compound; space group; system; experiment; method; remark; result
ScZr₃; P6₃/mmc; pH: 7; -; a Pourbaix diagram (r2SCAN, with tabulated energies of ions and oxides); -; "ΔG_pbx (pH 7, 1.23 V) 10.46 eV atom⁻¹; fraction of atoms, not counting oxygen and hydrogen, that pass into solution or the gas phase at pH 7 and a potential of 1.23 V 0.00 %; volume ratio of oxygen-containing solid products to the parent phase at pH 7 and 1.23 V 1.4"
Zr3O3N2; Cmcm; -; -; DD-r2SCANH with spin-orbit coupling; -; calculated VBM–CBM gap 4.65 eV
W₃As₂O₁₂; P2₁/c; -; -; HSE06, of the electrons alone, at long wavelengths; -; "optical birefringence 0.115; refraction index 1.873"
Er5Co2Te2; Cmcm; -; -; Meep, on r2SCAN+rVV10; -; "wire-grid polarizer extinction ratio at 248 nm 29.2 dB; wire grid polarizer transmission (248 nm) 45 %"
MgCu₄In; F4̄3m; -; -; the RPA on the volume (on r2SCAN's orbitals); -; RPA equilibrium volume 14.50 Å^3/atom
CuAu-I ordered In₀.₅Ga₀.₅As; P4̄m2; -; -; DFT-r2SCAN; -; atomic volume 25.5 Å^3/atom
Pr₂NiTiO₆; P2₁/c; -; -; Boltzmann equation in r2SCAN+U; without scattering by spins; "r2SCAN+U anisotropy ratio (max/min) of the lattice thermal conductivity at 300 K 1.41; lattice thermal conductivity κl along the lowest-conductivity direction, calculated with r²SCAN+U at 300 K 4.04 W/m-K; average lattice thermal conductivity at 300 K from the Boltzmann transport equation with r2SCAN+U 5.06 W/m-K"
CuHg2Te3; Imm2; -; -; Meep, on r2SCAN+rVV10; -; "wire-grid polarizer extinction ratio at 365 nm 17.4 dB; wire grid polarizer transmission (365 nm) 69 %"
Hf₃Zr₂Si₄; P4₁2₁2; (100) surface; -; DFT-r2SCAN; -; surface energy σ 2.11 J/m^2
CaMg₂Al₂N₄; Cm; -; -; DFT-r2SCAN; -; "lattice thermal conductivity along the a axis at 300 K from the Boltzmann transport equation with r2SCAN 10.24 W/m-K; r2SCAN lattice thermal conductivity κL in the b direction at 300 K from the phonon Boltzmann equation 17.67 W/m-K; κL,c(300 K) from DFT (r2SCAN) + phonon BTE 10.47 W/m-K; phonon mean free path at 50% cumulative lattice thermal conductivity at 300 K (BTE, r2SCAN) 38.9 nm; Tr(κL)/3 of the isotopically pure material at 300 K (BTE, r2SCAN functional) 13.43 W/m-K; 4-phonon to total scattering rate ratio for heat-carrying modes (phonon BTE, r2SCAN, 300 K) 7.6 %"
LaCdAsO; P4/nmm; -; -; DFT-r2SCAN; -; "lattice thermal conductivity along the a axis at 300 K from the Boltzmann transport equation with r2SCAN 4.52 W/m-K; r2SCAN lattice thermal conductivity κL in the b direction at 300 K from the phonon Boltzmann equation 4.52 W/m-K; κL,c(300 K) from DFT (r2SCAN) + phonon BTE 2.19 W/m-K; phonon mean free path at 50% cumulative lattice thermal conductivity at 300 K (BTE, r2SCAN) 19.6 nm; Tr(κL)/3 of the isotopically pure material at 300 K (BTE, r2SCAN functional) 3.76 W/m-K; 4-phonon to total scattering rate ratio for heat-carrying modes (phonon BTE, r2SCAN, 300 K) 7.2 %"
Bi4As3S; Pm; -; -; DFT-PBEsol; -; "mass per unit volume 8.66 g/cm3; ΔE vs. competing phases 45 meV per atom; D(EF) 0.44 per eV per atom"
AlB2-type MnB₂; -; -; bulk modulus = 169.9 GPa (powder, X-ray diffraction in a diamond anvil cell); DFT-r2SCAN; -; compression modulus 196 GPa
Sc₃CrO₆; R3̄; -; -; DFT-HSE06; -; calculated VBM–CBM gap 5.01 eV
Sr₂PCl; R3̄m; -; -; r2SCAN+rVV10; -; "shear modulus 23 GPa; Young's modulus E 57 GPa"
spinel MgRh2O4; Fd-3m; -; -; Boltzmann equation in r2SCAN; -; "ratio of maximum to minimum directional lattice thermal conductivity at 300 K from the Boltzmann transport equation with the r2SCAN functional 1.00; minimum principal component of κph(300 K) from the BTE at the r²SCAN level 55.91 W/m-K; r2SCAN average phonon linewidth-to-frequency ratio at 300 K 0.5 %; orientation-averaged phonon thermal conductivity at 300 K from r²SCAN Boltzmann transport calculations 55.91 W/m-K"
Ga₂SiTe; I4̄2d; -; -; DFT-HSE06; -; "calculated minimum direct band gap 1.59 eV; mass per unit volume 4.71 g/cm3; ΔE vs. competing phases 28 meV per atom"
LiMgIn; Cmcm; (001) surface; -; DFT-r2SCAN; -; surface energy σ 0.71 J/m^2
Ag₂Se; Pnma; (210) surface; -; r2SCAN+rVV10; -; ionization energy 5.22 eV
Ba₃InN; C2/m; -; -; DFT-r2SCAN; -; "highest magnetic moment on any atom 0.54 μB; magnetization 0.00 T; magnitude of the spin polarization at the Fermi level 0.00 %; magnetic energy difference ΔE = E_other − EFM (lowest-energy other order) -51 meV per magnetic atom"
Ba2CuScO4; P4/mmm; -; -; r2SCAN0; -; static dielectric constant ε0 16.0
Ta₆Fe₁₆Si₇; Fm3̄m; -; -; DFT-PBEsol; -; compression modulus 275 GPa
Ca₃Ga₂P₄; C2/c; -; -; the Bethe-Salpeter equation for an X-ray absorption spectrum (on r2SCAN's bands); at one of P's 2 sites; σ_abs at the first P K-edge XAS peak (BSE) 0.25 Mb
CaLaGa₃OS₆; P2₁; (010) surface; -; r2SCAN+rVV10; may be polar; surface energy σ 0.88 J/m^2
Na₂CrO₄; Cmcm; -; -; DFT-r2SCAN; -; "shear modulus 22 GPa; Young's modulus E 57 GPa"
Li2TiV2O6; C2/m; -; -; r2SCAN+U; without scattering by spins; "BTE-calculated LTC along the a axis at 300 K using r2SCAN+U 9.69 W/m-K; b-axis lattice thermal conductivity κl at T = 300 K from Boltzmann transport theory at the r²SCAN+U level 4.42 W/m-K; phonon thermal conductivity in the c direction at 300 K from the BTE with r2SCAN+U force constants 5.05 W/m-K; lattice thermal conductivity along the most conductive direction at 300 K (BTE, r2SCAN+U) 9.70 W/m-K; directionally averaged isotopically pure lattice thermal conductivity κ_lat at 300 K from the Boltzmann transport equation with r²SCAN+U 6.82 W/m-K"
LiTiO(AsO4); Pnma; -; -; DFT-HSE06; without LO-TO splitting; top zone-centre optical mode 1004 cm-1
Al4SnSb2Te; I-42m; -; -; r2SCAN+rVV10; -; "shear modulus 29 GPa; Young's modulus E 74 GPa"
CaEuTbNbO₆; P1̄; -; -; DFT-r2SCAN; -; "mass per unit volume 6.61 g/cm3; ΔE vs. competing phases 8 meV per atom"
Ga₂Te₃; Cc; (133̄) surface; -; r2SCAN+rVV10; -; surface energy σ 0.49 J/m^2
Sc₃CuO; Cmcm; -; -; DFT-r2SCAN; -; "shear modulus 55 GPa; Young's modulus E 140 GPa"
α-ThSi2-type LaSi₂; I4₁/amd; -; -; vdW-DF-cx; -; magnetic moment 0.00 Bohr magnetons per atom